We ran MACE-MPA-0 (machine-learned potential) on CdO in F-43m and found that its Hill shear modulus is 17.81 GPa, its aggregate Young's modulus Y (VRH) is 50.09 GPa, its elastic tensor component C11 is 100.0 GPa, its elastic tensor component C12 is 83.83 GPa, its elastic tensor component C44 is 29.98 GPa and its ν_VRH is 0.406.
When Ti₂HfPb₃O₉ in #164 is calculated with MACE-MPA-0 (machine-learned potential), the Hill shear modulus is 76.64 GPa, the aggregate Young's modulus Y (VRH) is 191.7 GPa, the elastic tensor component C11 is 246.1 GPa, the elastic tensor component C12 is 87.12 GPa, the elastic tensor component C13 is 69.36 GPa and the elastic tensor component C33 is 214.8 GPa.
When CeYCo6B4 in P6/mmm is calculated with PET-OMat-S (machine-learned potential), the Hill shear modulus is 113.4 GPa, the aggregate Young's modulus Y (VRH) is 286.2 GPa, the elastic tensor component C11 is 363.6 GPa, the elastic tensor component C12 is 85.40 GPa, the elastic tensor component C13 is 153.2 GPa and the elastic tensor component C33 is 289.8 GPa.
When InSn5 in F222 is calculated with PET-OMat-S (machine-learned potential), the Hill shear modulus is 8.55 GPa and the aggregate Young's modulus Y (VRH) is 24.08 GPa.
We ran PBE+D3(BJ) on β-gallium selenide and found that its Hill shear modulus is 19.26 GPa, its aggregate Young's modulus Y (VRH) is 47.90 GPa and its ΔE relative to P6̄m2 is 0.70 meV per atom.
We ran PBEsol on ordered Cd₀.₇₅Zn₀.₂₅S in #215 (constrained to the Cd₃ZnSe₄ lattice) and found that its Hill shear modulus is 21.81 GPa, its aggregate Young's modulus Y (VRH) is 53.70 GPa, its elastic tensor component C11 is 52.78 GPa, its elastic tensor component C12 is 23.51 GPa and its elastic tensor component C44 is 28.50 GPa.
When CdS in P63mc (on the lattice of CdSe) is calculated with PET-OMAD-S (machine-learned potential), the Hill shear modulus is 19.19 GPa, the aggregate Young's modulus Y (VRH) is 48.11 GPa, the elastic tensor component C11 is 59.34 GPa, the elastic tensor component C12 is 21.50 GPa, the elastic tensor component C13 is 16.37 GPa and the elastic tensor component C33 is 65.29 GPa. Experimentally, unstrained CdS (P63mc) has a Young's modulus of 45 GPa, a C11 of 90.7 GPa and a C13 of 46.38 GPa (quoted from Bolef et al.). Experimentally, unstrained CdS (hexagonal, P63mc) has a shear modulus of 15 GPa (293 K, polycrystal average from single-crystal data) and a C12 of 53.2 GPa (single crystal, constant electric field). Experimentally, unstrained CdS (wurtzite, P63mc) has a C33 of 93.8 GPa (300 K).
We ran MACE-MPA-0 (machine-learned potential) on InAl3O6 in Cm and found that its Hill shear modulus is 56.93 GPa, its aggregate Young's modulus Y (VRH) is 152.5 GPa, its ν_VRH is 0.339, its polycrystalline P-wave velocity is 7.195 km/s, its shear sound speed (polycrystalline) is 3.550 km/s and its ΘD (elastic) is 538.1 K.